First-principles data

tetragonal diindium pentatelluride (In2Te5) (I4/m, No. 87)
functional: revPBE
computed minimum direct band gap: 1.140 eV

rhombohedral Al7P3As2Sb2 (R3m, No. 160), -4.5% isotropic strain within the (0001) plane
functional: B3LYP
computed minimum direct band gap: 1.696 eV

trigonal ordered In0.5Al0.5N (P3m1, No. 156)
functional: GW (G0W0 from PBE)
computed minimum direct band gap: 2.046 eV
observed: In0.5Al0.5N (alloy, wurtzite, P63mc): optical gap 2.56 eV (film, sputtered on sapphire, degenerate n-type 10^20-10^21 cm-3, Burstein-Moss shifted)

rhombohedral NaAsF6 (R-3)
functional: PBE0@PBE
computed minimum direct band gap: 8.669 eV

anatase TiO2 (I41/amd), -1.2% biaxial strain in the (001) plane
functional: PBE0
computed minimum direct band gap: 4.750 eV
observed: unstrained TiO2 (anatase, I41/amd): smallest direct gap 3.5 eV

SnGe2Si3N8 (Pm), +1% uniaxial strain along [001]
functional: PBE
computed minimum direct band gap: 2.320 eV

tetragonal Sr3ZrHf2O9 (P4/mmm, No. 123), +3% isotropic strain within the (001) plane
functional: PBE
computed minimum direct band gap: 3.588 eV

wurtzite beryllium telluride
functional: HSE06@PBE
computed minimum direct band gap: 3.559 eV
observed: BeTe (F-43m): smallest direct gap 4.1 eV (298 K)

tetragonal Ca2H2ClBr (P4mm, No. 99), -3% isotropic strain within the (001) plane
functional: HSE06
computed minimum direct band gap: 5.095 eV

trigonal Ga2AlSb3 (P3m1, No. 156)
functional: PBEsol
remark: doubtful: the gap is so narrow that the bands may be crossed or inverted
computed minimum direct band gap: 0.058 eV

monoclinic AuTeI (P2_1/c, No. 14), -3% isotropic strain within the (010) plane
functional: PBE0@PBE
computed minimum direct band gap: 1.804 eV
observed: unstrained AuTeI (P21/c): optical gap 0.9 eV (approximate value, spectral reflectance)

Janus SnSSe
functional: PBE0@PBE
computed minimum direct band gap: 2.581 eV

tetragonal NaAlS2 (I4_1/amd, No. 141)
functional: GW (G0W0 from PBE)
computed minimum direct band gap: 3.730 eV

LiCa3MgB3N6 (R-3m), +3.6% biaxial strain in the (0001) plane
functional: HSE06
computed minimum direct band gap: 3.593 eV

trigonal Mg5HgSe2Te4 (P3m1, No. 156)
functional: MS2
computed minimum direct band gap: 0.969 eV

tetragonal CaSrZrSnO6 (P4/mmm, No. 123)
functional: HSE06@PBE
computed minimum direct band gap: 4.122 eV

tetragonal Pb2SnTiO6 (P4mm, No. 99), -1.5% isotropic strain within the (001) plane
functional: HSEsol
computed minimum direct band gap: 3.074 eV

orthorhombic ordered W0.75Mo0.25O3 (Pmm2, No. 25), +1.5% isotropic strain within the (001) plane
functional: PBE
computed minimum direct band gap: 0.340 eV

orthorhombic ordered Mg0.75Zn0.25O (Pmmm, No. 47)
functional: GW (G0W0 from PBE)
computed minimum direct band gap: 5.387 eV

tetragonal zirconium dioxide, ε_biax = +2.4% in the (001) plane, all other strains zero
functional: PBEsol
computed minimum direct band gap: 3.672 eV
observed: ZrO2 (tetragonal, P42/nmc): smallest direct gap 5.87 eV (film, nanostructure, 5 nm layers in Al2O3 nanolaminate, Al2O3 absorption subtracted, optical transmission and reflection)

hexagonal tungsten disulfide (WS2) (P6_3/mmc, No. 194), -1.5% isotropic strain within the (0001) plane
functional: r2SCAN
computed minimum direct band gap: 2.140 eV
observed: unstrained WS2 (P63/mmc): smallest direct gap 1.97 eV (spectroscopic ellipsometry)

beta-magnesium arsenide
functional: GW (G0W0 from PBE)
computed minimum direct band gap: 1.641 eV
observed: Mg3As2 (cubic, Ia-3): band gap 2.6 eV

orthorhombic K4Ag2AsBi (Amm2, No. 38), ε_biax = +3% in the (001) plane, all other strains zero
functional: LDA
computed minimum direct band gap: 0.922 eV

tetragonal Pb3ZrHf2O9 (P4/mmm, No. 123), at 2.5 GPa
functional: GLLB-SC
computed minimum direct band gap: 4.618 eV